Q: What does DD-r2SCANH with spin-orbit coupling give for Rb3Nb2AsSe11 (space group Cc) (on the r2SCAN+rVV10 structure)?
A: The theoretical direct band gap is 2.29 eV.

Q: What does PBE0 give for monoclinic double perovskite strontium yttrium niobate?
A: The theoretical direct band gap is 5.73 eV.
When Sr2YNbO6 (P21/c) is measured, the band gap is 3.9 eV (powder, diffuse reflectance).

Q: What does HLE17 give for Tl$_2$TeI$_6$ (space group P2$_1$/c) (on the r2SCAN+rVV10 structure)?
A: The theoretical direct band gap is 1.76 eV.
Experiment gives it an optical gap of 1.47 eV (optical).

Q: What does evGW0 give for thallium bismuth sulfide (space group R$\bar{3}$m) (on the r2SCAN+rVV10 structure)?
A: The theoretical direct band gap is 0.97 eV.
Measurements on TlBiS2 (R-3m) find a band gap of 0.4 eV.